Q: What does PET-OMAD-S (machine-learned potential) give for PtMg2Si2 (P4/mbm) (remark: without LO-TO splitting)?
A: The top optical phonon is 445 cm⁻¹.

Q: What does PET-OMat-S (machine-learned potential) give for Zn2HgMg2S5 (R3m) (fixed Mg2HgZn2Se5 cell) (remark: without LO-TO splitting)?
A: The top optical phonon is 313 cm⁻¹.

Task: estimate the MACE-MPA-0 (machine-learned potential) result for AlSn3Ca2 (Cm) (remark: without LO-TO splitting).
Answer: top optical phonon 207 cm⁻¹

Q: What does PET-OMat-S+D3(BJ) (machine-learned potential) give for chalcopyrite zinc tin arsenide (-2.4% uniaxial strain parallel to [001]) (remark: without LO-TO splitting)?
A: The top optical phonon is 242 cm⁻¹.

Task: estimate the DFT-PBEsol result for Ta3Ti3Si4 (Amm2) (remark: without LO-TO splitting).
Answer: top optical phonon 483 cm⁻¹

Q: What does MACE-MPA-0 (machine-learned potential) give for Al3GaCu4 (P4/mmm) (remark: without LO-TO splitting)?
A: The top optical phonon is 345 cm⁻¹.

Q: What does DFT (r2SCAN) give for NiCaBa (P2_1/m) (uniaxial [100] strain of +2%, laterally clamped) (remark: without LO-TO splitting)?
A: The top optical phonon is 178 cm⁻¹.

Q: What does DFT-PBEsol give for Al4InP3As2 (I-4m2) (remark: without LO-TO splitting)?
A: The top optical phonon is 439 cm⁻¹.

Task: estimate the DFT (r2SCAN) result for NaLiSO4 (I-4) (remark: without LO-TO splitting).
Answer: top optical phonon 1116 cm⁻¹

Q: What does DFT-PBEsol give for IrCdF6 (R-3) (remark: without LO-TO splitting)?
A: The top optical phonon is 613 cm⁻¹.

Task: estimate the PET-OMAD-S (machine-learned potential) result for RbK3O2 (P-4m2) (remark: without LO-TO splitting).
Answer: top optical phonon 279 cm⁻¹

Task: estimate the PET-OMat-S (machine-learned potential) result for Zn4Mg2Se5Te (P3m1) (remark: without LO-TO splitting).
Answer: top optical phonon 305 cm⁻¹

Q: What does DFT-PBEsol give for hexagonal magnesium boron nitride (-0.8% isotropic strain within the (10-10) plane) (remark: without LO-TO splitting)?
A: The top optical phonon is 1819 cm⁻¹.

Q: What does DFT (r2SCAN) give for SnTaBa2O6 (P4/mmm) (-1.5% uniaxial strain parallel to [110]) (remark: without LO-TO splitting)?
A: The top optical phonon is 625 cm⁻¹.

Q: What does PET-MAD-S 1.6 (machine-learned potential) give for MoV5Si2 (P-4m2) (remark: without LO-TO splitting)?
A: The top optical phonon is 379 cm⁻¹.

Task: estimate the DFT (r2SCAN) result for CuAgGa2S2Se2 (P1) (on the lattice of CuAgIn2S2Se2) (remark: without LO-TO splitting).
Answer: top optical phonon 273 cm⁻¹

Q: What does SOGGA give for Li6PO5Br (F-43m) (remark: without LO-TO splitting)?
A: The top optical phonon is 1009 cm⁻¹.

Task: estimate the PET-MAD-S 1.6 (machine-learned potential) result for Mg6ZnO7 (R-3m) (remark: without LO-TO splitting).
Answer: top optical phonon 717 cm⁻¹

Q: What does DFT-PBEsol give for HgAg4 (Immm) (remark: without LO-TO splitting)?
A: The top optical phonon is 156 cm⁻¹.

Q: What does MACE-MPA-0 (machine-learned potential) give for AuGaO2 (R-3m) (remark: without LO-TO splitting)?
A: The top optical phonon is 549 cm⁻¹.

Q: What does r²SCAN+D3(BJ) give for LiKSO4 (I-4) (remark: without LO-TO splitting)?
A: The top optical phonon is 1131 cm⁻¹.

Q: What does rVV10 give for RuHfI6 (P-31m) ((0001)-plane biaxial strain: +1.5%, cell clamped out of plane) (remark: without LO-TO splitting)?
A: The top optical phonon is 186 cm⁻¹.

Q: What does DFT (r2SCAN) give for GaZn3Mn4Si4 (Amm2) (remark: without LO-TO splitting)?
A: The top optical phonon is 375 cm⁻¹.

Task: estimate the DFT-PBEsol result for TiZrInGa (P4mm) (remark: without LO-TO splitting).
Answer: top optical phonon 251 cm⁻¹

Q: What does DFT (r2SCAN) give for GeSiC (Cm) (remark: without LO-TO splitting)?
A: The top optical phonon is 928 cm⁻¹.

Q: What does PET-MAD-S 1.6+D3(BJ) (machine-learned potential) give for c-titanium disulfide (remark: without LO-TO splitting)?
A: The top optical phonon is 395 cm⁻¹.

Task: estimate the DFT (r2SCAN) result for MgRbH2F (P4/mmm) (+0.75% uniaxial strain parallel to [110]) (remark: without LO-TO splitting).
Answer: top optical phonon 1074 cm⁻¹

In experiments on MgSO4 (Pnma), the highest zone-centre phonon is 1256 cm⁻¹ (powder, Raman spectroscopy).
Task: estimate the DFT (r2SCAN) result for magnesium sulfate (MgSO4) (Pmn2_1) (remark: without LO-TO splitting).
Answer: top optical phonon 1204 cm⁻¹

Task: estimate the MACE-MPA-0+D3(BJ) (machine-learned potential) result for InSbSeTe2 (C2/m) (+3% uniaxial strain parallel to [010]) (remark: without LO-TO splitting).
Answer: top optical phonon 165 cm⁻¹

Q: What does DFT (r2SCAN) give for Hg4Se3S (Amm2) (P = 2 GPa) (remark: without LO-TO splitting)?
A: The top optical phonon is 256 cm⁻¹.

Experiment gives GeO2 (rutile, P42/mnm) a highest zone-centre phonon of 870 cm⁻¹ (B2g Raman).
Task: estimate the DFT-PBEsol result for germanium dioxide (GeO2) (C222_1) (remark: without LO-TO splitting).
Answer: top optical phonon 1031 cm⁻¹

Q: What does PET-MAD-S 1.6 (machine-learned potential) give for In2Si2S3O3 (P1) (-2% uniaxial strain parallel to [001]) (remark: without LO-TO splitting)?
A: The top optical phonon is 846 cm⁻¹.